DFT results

ordered Pt3Sb0.5P0.5 in I4mm by WC => density of states within about 0.2 eV of the Fermi energy 0.417 states/eV per atom
ordered Pb3P0.5As1.5 in R-3m, under biaxial strain of +1% in the (0001) plane by DFT (PBE) => volume 34 Å³ per atom
TiFeCoPt in P4mm, +1% uniaxial strain along [110] by DFT (PBE) => strain averaged over the two transverse directions -0.237 %
ordered Cd0.6Hg0.4S0.4Te0.6 in Cm by PET-OMat-S (machine-learned potential) => bulk modulus B0 39 GPa
ordered Ge2.5Si1.5C in R3m by DFT (PBEsol) => length of lattice vector a 3.623 Å, cell length c 45.57 Å, mass density 4.533 g/cc, average nearest-neighbor distance ⟨dNN⟩ 2.156 Å, minimum first-shell distance around Si 2.149 Å, largest Si–ligand distance in the first coordination shell 2.399 Å
ordered SrHf0.5Ti0.5O3 in Pmm2, +2.25% [100] uniaxial strain, lateral dimensions fixed by DFT (PBEsol) (remark: doubtful) => reciprocal of the direction-averaged inverse hole effective mass 1.315 m_e, ΔE vs. the undeformed cell 6.001 meV per atom
Al2 In4 P3 Sb3 in Cm by DFT (PBEsol) => average nearest-neighbor distance at the 4-coordinate Sb site 2.722 Å
Nb1 Rh3 in Pm-3m by vdW-DF-cx => c44 203.1 GPa, Voigt-Reuss-Hill Poisson ratio ν_VRH 0.257, polycrystalline longitudinal sound velocity 6.563 km s⁻¹, aggregate shear-wave velocity VS 3.755 km s⁻¹, θD from elastic constants 510.9 K
N8 Si3 Zr3 in C2, under an applied pressure of 4 GPa by HSE06@PBE => computed electronic band gap 2.8 eV
C2 Hf1 Mo1 N2 Zr2 in Cm, under biaxial strain of +2.25% in the (001) plane by DFT-LDA => density of states within about 0.2 eV of the Fermi energy 0.491 states/eV per atom
Nb1 O8 Sc1 Si2 in I-4m2 by DFT-LDA (remark: doubtful: it includes the strain energy of another functional's geometry) => ΔEf -3.2 eV per atom
Zn3SSeTe in P3m1 by HSE06@PBE => computed Eg^dir 1.099 eV
wurtzite CdTe by DFT (PBE) => lowest optical-branch frequency at the BZ center (negative for an imaginary mode) 28.12 cm-1
Ca1 Cl2 in Fm-3m, in the SrCl2 lattice by GW (G0W0 from PBE) => computed electronic band gap 6.9 eV [measured: unstrained Ca1 Cl2 (Pnnm): band gap 10.5 eV (single crystal, XPS and quantum yield)]
As5 Ga6 P1 in Cm, under biaxial strain of -2.25% in the (001) plane by DFT (PBE) => length of lattice vector a 6.830 Å, lattice parameter b 11.83 Å, cell length c 7.030 Å, mass density 5.091 g/cc, average nearest-neighbor distance ⟨dNN⟩ 2.414 Å, minimum first-shell distance around Ga 2.368 Å
Cu1 Ta3 in Pm-3m by PET-OMat-S (machine-learned potential) => bulk modulus B0 179 GPa
rock salt CrN in Fm-3m by DFT-LDA (remark: not the ground state; doubtful) => shear modulus (VRH average) 116.9 GPa, Hill Young's modulus EH 313.3 GPa, c11 624.3 GPa, c12 178.7 GPa, c44 73.55 GPa, Voigt-Reuss-Hill Poisson ratio ν_VRH 0.340 [measured: Young's modulus 400 GPa (B1-NaCl); CrN (Fm-3m): C11 540 GPa (film, X-ray diffraction strain analysis of a polycrystalline coating), Poisson's ratio 0.22 (film)]
SnCSi in C2/m by DFT-LDA => volume 16 Å³ per atom
Al1 N3 Sc1 Y1 in Amm2 by PW91 => computed Eg^dir 0.464 eV
delafossite AgNiO2 in R-3m by DFT (PBEsol) => density of states within about 0.2 eV of the Fermi energy 0.577 states/eV per atom, ⟨vF⟩ 2.491 10⁵ m/s, spin polarization near the Fermi level 60.34 %, maximum spin magnetic moment on a single atom 0.595 μ_B [measured: AgNiO2 (2H delafossite, charge-ordered tripled cell, P6322): ordered moment 1.552 μB (for Ni, 4 K, neutron powder diffraction)]
Ba2 Mo1 O6 Ti1 in Fm-3m by DFT (PBEsol) (remark: without LO-TO splitting) => highest Γ-point phonon frequency 705 cm-1
Hf2ZrCN2 in Imm2 by DFT-LDA => ΔEf -1.9 eV per atom
Na2ZnHfO4 in C2/m, +2.4% shear strain between [010] and [100] by DFT (PBE) => computed electronic band gap 2.9 eV
HfMoSe4 in P2/m, on the lattice of HfVSe4 by PBE+D3(BJ) => total magnetic moment per atom 0.1 Bohr magnetons per atom